Computed values

1. La2O3 [Cmc21]: DFT (r2SCAN) average volume per atom 16.6 Å^3/atom [observed: La2O3 (Ia-3): volume = 18.62 Å³/atom (diffraction)]
2. CdIn2S4 [Fd-3m]: DFT (r2SCAN) average volume per atom 23.2 Å^3/atom [observed: volume = 22.48 Å³/atom (diffraction)]
3. tetragonal SmOF [P4/nmm]: DFT (r2SCAN) mass per unit volume 7.12 g/cm3 [observed: SmOF (phase not stated): density = 7.17 g/cm³]
4. ScZrS2 [R-3m]: DFT (r2SCAN) net magnetization 0.00 μ_B/atom
5. BaBi2O4 [C2/m]: hybrid DFT (HSE06) calculated direct gap Eg^dir 3.92 eV
6. Y2Ti3MoO12 [P2_1/c]: DFT (r2SCAN) mass per unit volume 4.93 g/cm3, E_compound − E_competing phases 2 meV atom⁻¹, cohesive energy per atom 6.72 eV/atom
7. HgP2Br2 [P2_1]: r²SCAN+rVV10 enthalpy of formation -0.31 eV/atom
8. HgGa2Se4 [C2/m]: DFT (r2SCAN) average electron effective mass 0.15 m₀
9. antimony triiodide (SbI3) [R-3]: HSE06+D3 calculated electronic band gap 2.56 eV [observed: band gap = 2.2 eV]
10. β-SrCN2 [R-3m]: hybrid DFT (HSE06) calculated electronic band gap 4.39 eV
11. Zr2ReTc3 [R-3m]: DFT (r2SCAN) logarithmic average phonon frequency ω_log in r2SCAN 13.2 meV, clean-limit London penetration depth (r2SCAN) 65 nm, clean-limit coherence length (r2SCAN) 7 nm, superconducting gap variation over the Fermi surface (r2SCAN) 32 %, electron–phonon coupling constant times mean square phonon energy in r2SCAN 436 meV²
12. KHCl2 [R-3m]: DD-r²SCANH calculated electronic band gap 9.25 eV